DFT results

Crystal  Symmetry  System  Theory  Remark  Calculated smallest direct gap [eV]  expt.
cubic perovskite CaZrO₃  -  -  DFT-HSE06  -  5.34  -
monoclinic Sn₂P₂Se₆  P2₁/c  geometry: r2SCAN-rVV10  mBJ  -  1.66  band gap 1.73 eV (single crystal)
zinc-blende BeTe  -  -  HSE06, corrected for spin-orbit coupling  -  4.11  smallest direct gap 4.1 eV (zinc blende, 300 K, optical reflection)
monoclinic Cs₂Hg₃I₈  Cm  geometry: r2SCAN-rVV10  r2SCAN0  -  3.49  -
Cs2ZnSn3Se8  P212121  -  PBE0  it relaxed far from the starting structure  3.03  band gap 2.12 eV (orthorhombic)
rock-salt BaS  -  geometry: r2SCAN-rVV10  QSGW with the vertex  -  4.17  smallest direct gap 3.94 eV (NaCl type, single crystal, 2 K, direct gap at X point)
monoclinic Na₂CdGe₂Se₆  Cc  -  r2SCAN+D3  -  1.95  -
B4C  Cm  on the r2SCAN structure  evGW0  -  4.47  B4C (icosahedral, R-3m): band gap 2.0 eV
scheelite-type BaMoO₄  -  -  DFT-PBEsol  -  4.05  optical gap 4.47 eV (scheelite, powder, ball-milled 30 min at 850 rpm, crystallite size 27 nm, UV-Vis absorption)
triclinic LiSrAl₃N₄  P1̄  r2SCAN-optimized structure  G₀W₀@r2SCAN, plus r2SCAN's shift by spin-orbit coupling  -  5.11  -
cubic Rb₂TeI₆  -  geometry: r2SCAN-rVV10  evGW0  -  2.87  -
α-BaZn2As2  Pnma  on the r2SCAN structure  DD-r2SCANH with spin-orbit coupling  -  0.80  -
orthorhombic YF3  Pnma  -  r2SCAN0  -  11.64  -
hexagonal Ba₄Ge₃S₉Cl₂  P6₃  geometry: r2SCAN-rVV10  G₀W₀@PBE  -  4.25  band gap 2.91 eV (hexagonal)
cubic Tl₂Cd₂(SO₄)₃  P2₁3  -  rev-vdW-DF2  -  4.31  -
antifluorite K₂O  -  -  AM05  -  2.45  -
α-SnSe  -  geometry: r2SCAN-rVV10  G₀W₀@r2SCAN  -  1.55  smallest direct gap 1.05 eV (orthorhombic layered Pmcn, 300 K, polarised white-light reflection/transmission)
monoclinic Pb₇Bi₄Se₁₃  C2/m  -  OFR2  -  0.63  band gap 0.23 eV (diffuse reflectance)
cubic LaPdBi  F4̄3m  -  HSEsol  -  1.07  -
MnGeAs2  I-42d  on the r2SCAN structure  DFT-HSE06  -  1.93  -
hexagonal Ce₃Ga₃Ge₂O₁₀S₃  P6̄2c  -  B3LYP  -  3.29  -
wurtz-kesterite Li₂ZnSnSe₄  -  -  BLYP  -  1.34  band gap 2.0 eV (powder, diffuse reflectance)
rhombohedral B₆P  R3̄m  r2SCAN-optimized structure  evGW0  -  3.74  -
celestine (SrSO₄)  Pnma  -  r2SCAN+D4  -  7.12  -
alpha-ZrW₂O₈  -  -  DFT-r2SCAN  -  4.21  band gap 4.0 eV (powder)
demicheleite-(I) (BiSI)  -  -  DFT-HSE06  it relaxed far from the starting structure  2.68  smallest direct gap 1.63 eV (room-temperature photoluminescence peak)
LiBO2  P21/c  -  revPBE  -  5.29  optical gap 7.56 eV (vacuum-UV transmission cutoff)
Ba2YInSe5  Cmc21  on the r2SCAN+rVV10 structure  QSGW  -  2.96  band gap 2.31 eV (powder, diffuse reflectance)
orthorhombic Ba₂HgS₅  Pnma  -  SCAN  -  1.97  -
Ca10Ge16B6O51  Pba2  -  r2SCAN+D3  -  3.93  -
tetragonal TlS  I4/mcm  -  BEEF-vdW  -  1.23  TlS (TlS II, α-NaFeO2 type, R-3m): optical gap 1.0 eV (298 K, metastable high-pressure phase, measured at ambient pressure; approximate, ±0.1 eV, optical absorption)
orthorhombic perovskite NaOsO₃  -  -  r2SCAN+D3  -  0.65  band gap 0.1 eV (extrapolated to 0 K, by optical conductivity)